Simulation summary

Q: What does HSE06 give for tetragonal BaSrCa2P2O [I4mm] (+0.5% axial strain in the [001] direction) (remark: without LO-TO splitting)?
A: The highest zone-center phonon is 382 cm-1.

Q: What does Stillinger-Weber (force field) give for trigonal CdHg5Se3Te3 [P3m1] (remark: without LO-TO splitting)?
A: The highest zone-center phonon is 207 cm-1.

Task: estimate the PBEsol result for monoclinic NaLiCdO2 [C2/m] (+0.75% (001) biaxial strain) (remark: without LO-TO splitting).
Answer: highest zone-center phonon 541 cm-1

Q: What does PBEsol give for monoclinic Sr2In2O2Te3 [C2/m] (remark: without LO-TO splitting)?
A: The highest zone-center phonon is 498 cm-1.

Task: estimate the PET-MAD-S 1.6 (machine-learned potential) result for tetragonal Cs2SeF2Cl4 [I4/mmm] (+1.5% axial strain in the [110] direction) (remark: without LO-TO splitting).
Answer: highest zone-center phonon 434 cm-1

Q: What does r2SCAN give for AuCuBr6 [R-3] (remark: without LO-TO splitting)?
A: The highest zone-center phonon is 195 cm-1.

Task: estimate the r2SCAN result for orthorhombic TlInS [Cmcm] (remark: without LO-TO splitting).
Answer: highest zone-center phonon 222 cm-1

Q: What does PET-MAD-S 1.6 (machine-learned potential) give for chalcopyrite zinc tin nitride (+0.5% (001) biaxial strain) (remark: without LO-TO splitting)?
A: The highest zone-center phonon is 651 cm-1.

Experimentally, BaO (Fm-3m) has a highest zone-centre phonon of 146 cm⁻¹ (infrared TO mode).
Q: What does optB88-vdW give for B8 baria (remark: doubtful: the result may have an error that comes from the set-up or the analysis; without LO-TO splitting)?
A: The highest zone-center phonon is 438 cm-1.

Task: estimate the PBEsol result for monoclinic CaSbO2Cl [P21/m] (-1% (001) biaxial strain) (remark: without LO-TO splitting).
Answer: highest zone-center phonon 628 cm-1

Q: What does r2SCAN give for Heusler Co2FeIn [Fm-3m] (remark: without LO-TO splitting)?
A: The highest zone-center phonon is 241 cm-1.

Q: What does SevenNet-l3i5 (machine-learned potential) give for monoclinic CaPb2SnTe4 [P2/m] (remark: without LO-TO splitting)?
A: The highest zone-center phonon is 139 cm-1.

Task: estimate the PET-OMat-S (machine-learned potential) result for tetragonal Cu2ZnGeTe4 [I-4] (under biaxial strain of +1% in the (110) plane, other dimensions fixed) (remark: without LO-TO splitting).
Answer: highest zone-center phonon 198 cm-1

Q: What does r2SCAN give for rhombohedral Ta3Mo2 [R-3m] (remark: without LO-TO splitting)?
A: The highest zone-center phonon is 238 cm-1.

Q: What does r2SCAN give for orthorhombic lanthanum silver oxysulfide (LaAgOS) [Cmme] (remark: without LO-TO splitting)?
A: The highest zone-center phonon is 465 cm-1.

Q: What does r2SCAN give for monoclinic GaSi3C3N [Pm] (remark: without LO-TO splitting)?
A: The highest zone-center phonon is 855 cm-1.

Q: What does PBEsol give for cubic Zn4SSe3 [P-43m] (P = 2 GPa) (remark: without LO-TO splitting)?
A: The highest zone-center phonon is 301 cm-1.

Q: What does MACE-MPA-0 (machine-learned potential) give for tetragonal MgHg4STe4 [I-4m2] (+0.75% (001) biaxial strain) (remark: without LO-TO splitting)?
A: The highest zone-center phonon is 236 cm-1.

Task: estimate the LDA result for tetragonal NiAgAl4 [P4/mmm] (remark: without LO-TO splitting).
Answer: highest zone-center phonon 328 cm-1

Task: estimate the PBEsol result for BeCuAgGeS4 [I-4] (remark: without LO-TO splitting).
Answer: highest zone-center phonon 543 cm-1

Task: estimate the r2SCAN result for orthorhombic RhIn2 [Cmc21] (+1.5% axial strain in the [001] direction) (remark: without LO-TO splitting).
Answer: highest zone-center phonon 222 cm-1

Task: estimate the PBEsol result for CuGePS [R3m] (+3.38% shear strain between [1-100] and [11-20]) (remark: without LO-TO splitting).
Answer: highest zone-center phonon 395 cm-1

Task: estimate the r2SCAN result for monoclinic In3AlN3As [Cm] (same cell size and shape as In3AlN3P) (remark: without LO-TO splitting).
Answer: highest zone-center phonon 662 cm-1

Task: estimate the r2SCAN result for Sr2RuRhFe2Si4 [C222] (remark: without LO-TO splitting).
Answer: highest zone-center phonon 443 cm-1

Task: estimate the PET-OMat-S (machine-learned potential) result for Y4Se3S3 [Pmc21] (remark: without LO-TO splitting).
Answer: highest zone-center phonon 299 cm-1

Q: What does MEAM (force field) give for fluorite-type platinum dialuminide [Fm-3m] (-1.2% axial strain in the [001] direction) (remark: without LO-TO splitting)?
A: The highest zone-center phonon is 426 cm-1.

Q: What does PET-OMAD-S (machine-learned potential) give for Ir2Pt [Immm] (remark: without LO-TO splitting)?
A: The highest zone-center phonon is 165 cm-1.

Q: What does HSE06 give for tetragonal HfTaIn4 [P4/mmm] (remark: without LO-TO splitting)?
A: The highest zone-center phonon is 166 cm-1.

Q: What does vdW-DF3-opt1 give for CsInTe2 [I-4m2] (remark: without LO-TO splitting)?
A: The highest zone-center phonon is 182 cm-1.

Task: estimate the PBEsol result for tetragonal CaHgZn2Te4 [I-4] (remark: without LO-TO splitting).
Answer: highest zone-center phonon 200 cm-1

Q: What does PBEsol give for rhombohedral Y2In2GaN5 [R-3m] (under biaxial strain of -2.25% in the (10-10) plane, other dimensions fixed) (remark: without LO-TO splitting)?
A: The highest zone-center phonon is 610 cm-1.

Q: What does PBEsol give for orthorhombic calcium dichloride [Pnnm] (remark: without LO-TO splitting)?
A: The highest zone-center phonon is 246 cm-1.